{"formula": "indium(III) arsenide (InAs)", "case": "uniaxial [111] strain of -1.5%", "xc": "PBEsol", "remark": "without LO-TO splitting", "highest optical phonon frequency at Γ [cm-1]": 213, "measured": "unstrained InAs (F-43m): highest zone-centre phonon 217 cm⁻¹ (at room temperature, by Raman scattering)"}
{"formula": "ordered Cs₀.₅Rb₀.₅CdF₃", "sg": "Fm3̄m", "case": "uniaxial [111] strain of -1%", "xc": "PBE", "unit-cell edge length a [Å]": 9.056, "ρ_calc [g cm⁻³]": 4.983, "mean NN distance [Å]": 2.449, "minimum first-shell coordination distance d_min of F [Å]": 2.264, "first-shell F bond distance (max.) [Å]": 2.264, "mean transverse normal strain [%]": 0.346}
{"formula": "NaNbO3", "sg": "R3m", "case": "+2.25% shear strain between [1-100] and [11-20]", "xc": "PBEsol", "remark": "doubtful", "hole effective mass mh* harmonically averaged over directions [m₀]": 1.613}
{"formula": "In2GaAlO6", "sg": "R3", "xc": "HSE06", "calculated E_gap [eV]": 3.52}
{"formula": "titania (TiO₂)", "sg": "P6₂22", "case": "under biaxial strain of +1% in the (101̄0) plane", "xc": "PBE", "strain-induced change in total energy [meV atom⁻¹]": 0.966, "avg. in-plane stress (+ = tension) [GPa]": 0.875}
{"formula": "L10 AgAu", "sg": "P4/mmm", "case": "+2% axial strain along [100] at fixed cross-section", "xc": "PBE", "calculated E_gap [eV]": 0.00}
{"formula": "ordered Ga₀.₅Al₀.₅As₀.₅Sb₀.₅", "sg": "R3m", "xc": "PBEsol", "elastic stiffness constant C13 [GPa]": 30.85, "elastic stiffness constant C33 [GPa]": 121.0, "elastic stiffness constant C44 [GPa]": 30.17}
{"formula": "Sc₂YN₃ (scandium yttrium nitride)", "sg": "Immm", "xc": "r2SCAN", "hole effective mass mh* harmonically averaged over directions [m₀]": 0.366}
{"formula": "MgCdHgSe₃ (magnesium cadmium mercury selenide)", "sg": "P3m1", "case": "under biaxial strain of -0.8% in the (112̄0) plane", "xc": "HSE06@PBE", "calculated direct band gap [eV]": 1.038}
{"formula": "FeNiB₂ (iron nickel boride)", "sg": "Pmc2₁", "case": "under biaxial strain of +1.5% in the (001) plane", "xc": "PBEsol", "cell volume per atom [Å³/atom]": 7.8}
{"formula": "K-In-Sn compound KInSn", "sg": "F4̄3m", "xc": "PBEsol", "remark": "doubtful", "DOS within ~0.2 eV of EF [states/eV per atom]": 0.061}
{"formula": "copper chromium disulfide (CuCrS₂)", "sg": "R3̄m", "xc": "PBEsol", "remark": "doubtful", "hole effective mass mh* harmonically averaged over directions [m₀]": 0.497}